* cubic Au1 Nb6 Pt1 (space group Pm3̄): rSCAN density of states within about 0.2 eV of the Fermi energy 1.162 states/eV per atom
* cubic C1 Ge1 Ni1 (space group F4̄3m): r2SCAN density of states within about 0.2 eV of the Fermi energy 0.364 states/eV per atom, mean Fermi velocity ⟨v_F⟩ 5.634 10⁵ m/s
* monoclinic Ta2 W3 (space group C2/m): AM05 density of states within about 0.2 eV of the Fermi energy 0.506 states/eV per atom
* body-centered cubic tungsten: PBEsol density of states within about 0.2 eV of the Fermi energy 0.454 states/eV per atom, mean Fermi velocity ⟨v_F⟩ 8.097 10⁵ m/s, G_H 156.9 GPa, polycrystalline Young's modulus (Hill) 405.1 GPa, elastic stiffness constant C11 547.4 GPa, elastic stiffness constant C12 210.3 GPa [measured: shear modulus 161 GPa (bcc), Young's modulus 411 GPa (bcc), C11 512.6 GPa (single crystal, 293 K, ultrasonic), C12 198 GPa (bcc, single crystal, 298 K)]
* HfGe2 (space group Cmcm): LAK density of states within about 0.2 eV of the Fermi energy 0.266 states/eV per atom
* InAl2 (space group P-3m1): PBE density of states within about 0.2 eV of the Fermi energy 0.426 states/eV per atom, mean Fermi velocity ⟨v_F⟩ 12.93 10⁵ m/s
* L10 NiZn (space group P4/mmm), under biaxial strain of +1% in the (001) plane: PBEsol density of states within about 0.2 eV of the Fermi energy 0.358 states/eV per atom, mean Fermi velocity ⟨v_F⟩ 6.362 10⁵ m/s, total energy per atom referenced to zero strain 0.457 meV/atom, direction-averaged in-plane stress σ_ip (positive for tension) 0.981 GPa
* rhombohedral As1 Ga1 In1 N1 (space group R3m), under biaxial strain of -1% in the (0001) plane: PBE density of states within about 0.2 eV of the Fermi energy 0.114 states/eV per atom, total energy per atom referenced to zero strain 2.250 meV/atom, direction-averaged in-plane stress σ_ip (positive for tension) -1.775 GPa
* KCo2SbAs (space group I4mm), -2.25% uniaxial strain along [001]: PBEsol density of states within about 0.2 eV of the Fermi energy 0.447 states/eV per atom, total energy per atom referenced to zero strain 1.284 meV/atom, σ (uniaxial, tension positive) -0.819 GPa
* hexagonal zirconium nitride (space group P6₃/mmc): LDA density of states within about 0.2 eV of the Fermi energy 0.366 states/eV per atom, mean Fermi velocity ⟨v_F⟩ 4.712 10⁵ m/s
* rutile iridium oxide: WC density of states within about 0.2 eV of the Fermi energy 0.488 states/eV per atom
* rhombohedral Mo3 Sb2 (space group R3̄m), external pressure of 9 GPa: revTPSS density of states within about 0.2 eV of the Fermi energy 0.751 states/eV per atom
* tetragonal Ga1 In1 N2 (space group P4/mmm), constrained to the InScN₂ lattice: PBE (remark: doubtful) density of states within about 0.2 eV of the Fermi energy 0.133 states/eV per atom
* Ge1 P1 Te2 Ti1, ultrathin sheet, -2% in-plane biaxial strain: r2SCAN density of states within about 0.2 eV of the Fermi energy 0.417 states/eV per atom
* tetragonal Pb1 Pt5 Sn1 (space group P4/mmm): vdW-DF-cx density of states within about 0.2 eV of the Fermi energy 0.289 states/eV per atom
* orthorhombic Ge2 Lu1 Mg1 Sc1 (space group Cmmm), constrained to the MgCeLuGe₂ lattice: r2SCAN density of states within about 0.2 eV of the Fermi energy 0.273 states/eV per atom
* hexagonal Ni1 Si1 Ti1 (space group P6̄2m): RPBE density of states within about 0.2 eV of the Fermi energy 0.657 states/eV per atom
* hexagonal La1 Pd2 (space group P6/mmm), under biaxial strain of +2% in the (0001) plane: r2SCAN density of states within about 0.2 eV of the Fermi energy 0.503 states/eV per atom, mean Fermi velocity ⟨v_F⟩ 4.772 10⁵ m/s
* monoclinic C3 Si3 Sn2 (space group Pm): r2SCAN+rVV10 density of states within about 0.2 eV of the Fermi energy 0.234 states/eV per atom
* hexagonal In1 Se4 Ta1 (space group P6̄m2), external pressure of 0.5 GPa: r2SCAN+D3(BJ) density of states within about 0.2 eV of the Fermi energy 0.750 states/eV per atom
* SnBi (space group Cmce), -2.25% uniaxial strain along [010]: PBE density of states within about 0.2 eV of the Fermi energy 0.544 states/eV per atom, total energy per atom referenced to zero strain 3.086 meV/atom, σ (uniaxial, tension positive) -1.438 GPa
* hcp nickel, under biaxial strain of +3% in the (0001) plane: PBEsol density of states within about 0.2 eV of the Fermi energy 2.105 states/eV per atom, spin polarization around the Fermi energy -83.33 %, highest spin moment of any atom 0.645 μ_B, total energy per atom referenced to zero strain 21.76 meV/atom, direction-averaged in-plane stress σ_ip (positive for tension) 10.41 GPa [measured: unstrained Ni (Fm-3m): ordered moment 0.6 μB (for Ni, reduced to saturation at 0 K)]
* α-tantalum: PBE density of states within about 0.2 eV of the Fermi energy 1.342 states/eV per atom, mean Fermi velocity ⟨v_F⟩ 5.920 10⁵ m/s, G_H 68.66 GPa, polycrystalline Young's modulus (Hill) 184.4 GPa, elastic stiffness constant C11 267.3 GPa, elastic stiffness constant C12 159.7 GPa [measured: shear modulus 68.9 GPa (293 K, isotropic aggregate), Young's modulus 180 GPa (bcc), C11 260.23 GPa (cubic, single crystal, 298 K), C12 158 GPa (bcc, single crystal)]
* rhombohedral Al2 Se2 Te1 (space group R3m): r2SCAN+rVV10 density of states within about 0.2 eV of the Fermi energy 0.190 states/eV per atom
* orthorhombic In1 Sn5 (space group F222), under biaxial strain of -1% in the (001) plane: LDA density of states within about 0.2 eV of the Fermi energy 0.510 states/eV per atom
* monoclinic C1 Si7 (space group Pm): PBEsol density of states within about 0.2 eV of the Fermi energy 0.095 states/eV per atom, G_H 64.77 GPa, polycrystalline Young's modulus (Hill) 161.2 GPa, ν_H 0.245, Vickers hardness H_V from an empirical formula 9.781 GPa, polycrystalline longitudinal sound velocity 8.713 km s⁻¹
* tetragonal B1 C1 Ca1 Ge1 (space group P4/nmm): optB88-vdW (remark: doubtful) density of states within about 0.2 eV of the Fermi energy 0.406 states/eV per atom
* tetragonal Ge1 Mo1 Si1 (space group I4mm): SCAN density of states within about 0.2 eV of the Fermi energy 0.092 states/eV per atom
* cubic Ag3 Ta1 (space group Pm3̄m), uniaxial strain ∥ [111]: -1.5%: rev-vdW-DF2 density of states within about 0.2 eV of the Fermi energy 1.888 states/eV per atom
* tetragonal Ca1 P2 Pd2 (space group I4/mmm), under biaxial strain of +3% in the (001) plane: PBE density of states within about 0.2 eV of the Fermi energy 0.347 states/eV per atom
* tetragonal C1 Si5 (space group I4̄m2), uniaxial strain ∥ [001]: -2%: revTPSS density of states within about 0.2 eV of the Fermi energy 0.052 states/eV per atom
* cubic Bi2 Zn3 (space group Pn3̄m): PBEsol (remark: doubtful) density of states within about 0.2 eV of the Fermi energy 0.282 states/eV per atom